First-principles data

r²SCAN predicts that Ba2ZnAl4Ge3 (space group P-4m2) has a formation energy of -0.35 eV/atom.
r²SCAN predicts that ZrIn2 (space group Pnma) has a formation energy of -0.39 eV/atom. Experiment gives ZrIn2 (I41/amd) a formation enthalpy of -114.6 kJ/mol (298 K, drop solution calorimetry in liquid aluminium).
r²SCAN gives YTiSn (space group P4/nmm) a formation energy of -0.64 eV/atom.
r²SCAN gives Cu4InSn (space group F-43m) a formation energy of 0.04 eV/atom.
r2SCAN+rVV10 predicts that KSe3 (space group C2) has a formation energy of -0.54 eV/atom.
r²SCAN gives Fe2Ni2Ga (space group R-3m) a formation energy of -0.16 eV/atom.
r²SCAN gives YMg3Co8 (space group R3m) a formation energy of -0.03 eV/atom.
r²SCAN predicts that Er2RhSi3 (space group P63/mmc) has a formation energy of -1.00 eV/atom.
r²SCAN gives Au2InSn3 (space group Ibam) a formation energy of -0.04 eV/atom.
r²SCAN predicts that CsPdF6 (space group R-3m) has a formation energy of -1.79 eV/atom.
r2SCAN+rVV10 gives RhSBr (space group C2/m) a formation energy of -0.58 eV/atom.
r²SCAN gives YSGG (yttrium scandium gallium garnet) a formation energy of -3.26 eV/atom.